Within rev-vdW-DF2, cubic Ba2BiO6Ta (Fm-3m, #225) (at a pressure of 10 GPa) is found to have a calculated band gap of 2.5 eV. Measurements on Ba2BiO6Ta (R-3) find a band gap of 3.2 eV (film, 40 nm, optical absorption). Within r²SCANh, InO8P2Sb (C2/m, #12) is found to have a calculated band gap of 3.5 eV.